Within RPBE, AlB2-type MnB2 [P6/mmm] is found to have a unit cell dimension a of 3.018 Å and a lattice parameter c of 2.988 Å. In experiments on MnB2 (P6/mmm), a = 3.006, c = 3.038 Å (powder, 300 K, X-ray diffraction). Within DFT-PBEsol, half-Heusler HfCoSb [F-43m, #216] is found to have a unit cell dimension a of 5.994 Å. Measurements on it find a = 6.038 Å. the rhodium oxide Rh$_2$O$_3$ [R-3c, #167] was studied in r²SCAN+D4, where its unit cell dimension a equals 5.127 Å and its lattice parameter c equals 13.832 Å. Experimentally, it has a = 5.11, c = 13.82 Å (corundum type). Within HSEsol, NaBa$_4$Sb$_3$O$_{12}$ [Im-3m, #229] is found to have a unit cell dimension a of 8.208 Å. Experimentally, it has a = 8.221 Å (cubic). LaRhO3 [Pnma] was studied in DFT-HSE06, where its unit cell dimension a equals 5.710 Å, its cell length b equals 7.865 Å and its lattice parameter c equals 5.493 Å. As measured, it has a = 3.94 Å (perovskite, only a listed, on the paper's own axes). 312 MAX phase Ti$_3$GeC$_2$ was studied in r²SCAN-L, where its unit cell dimension a equals 3.094 Å and its lattice parameter c equals 17.784 Å. As measured, it has a = 3.08, c = 17.76 Å (MAX phase). the Co-Al compound Co$_2$Al$_5$ [P6$_3$/mmc, #194] was studied in BLYP, where its unit cell dimension a equals 7.764 Å and its lattice parameter c equals 7.657 Å. Measurements on Co2Al5 (P63/mmc) find a = 7.671, c = 7.608 Å (Co2Al5 type). RuSe2 [Pa-3] was studied in DFT (LDA), where its unit cell dimension a equals 5.881 Å. As measured, it has a = 5.933 Å (pyrite).